Simulation summary

Task: estimate the r2SCAN+U result for the sodium chromium technetium oxide NaCrTc₂O₆ (No. 146).
Answer: formation energy -1.90 eV/atom

Task: estimate the HSE result for Ra2SiO4 (P-3m1).
Answer: calculated least direct gap 4.76 eV

Task: estimate the r²SCAN result for the cesium scandium tin selenide CsScSnSe₃ (No. 63).
Answer: calculated band gap 1.81 eV

Q: What does GGA-PBE give for the iron tungsten germanide Fe₂WGe (No. 225)?
A: The volume is 12.7 Å³/atom.

Q: What does PBEsol+DMFT at 600 K with a fixed double counting, paramagnetic give for intermetallic V₂ReMn (No. 225) (double counting: fixed, kelvin: 600)?
A: The paramagnet's gap by DMFT is 0.0 eV, the mass enhancement by DMFT is 1.3, the electronic heat capacity coefficient γ by DMFT, per formula unit is 6.3 mJ/(mol K²), the paramagnet's largest lasting local moment along one axis by DMFT is 0.3 μB and the largest instantaneous local moment along one axis by DMFT is 2.04 μB.

Task: estimate the the Hubbard-I limit (on PBEsol, with multiplets scaled to measurement) result for LaEuO₂Se (No. 107).
Answer: charge-transfer energy from the filled bands to the 4f shell 2.2 eV and valence of the lanthanide in the Hubbard-I limit 3

Task: estimate the r2SCANh result for lanthana (No. 167).
Answer: calculated least direct gap 5.31 eV and density 6.16 g/cm³
As measured, La2O3 (C-form, Ia-3) has an optical gap of 5.6 eV (film, onset of strong absorption, UV absorption edge). As measured, La2O3 (P-3m1) has a density of 6500 kg/m³.

Q: What does r²SCAN give for YTcN3 (R3c)?
A: The density is 6.35 g/cm³, the cohesive energy is 5.65 eV/atom and the states at Fermi level is 0.532 per eV per atom.

Q: What does r²SCAN give for CaVOS₂ (No. 2)?
A: The volume is 16.3 Å³/atom.

Task: estimate the r2SCAN+rVV10 result for NaSbSe2 (P41212).
Answer: formation energy -0.75 eV/atom

Q: What does PBE force theorem, Monte Carlo give for Ni3Zn (Pm-3m) (transition: Curie)?
A: The Curie temperature by the force theorem is 195 K.

Task: estimate the r²SCAN result for trippkeite copper(II) metaarsenite.
Answer: calculated least direct gap 1.85 eV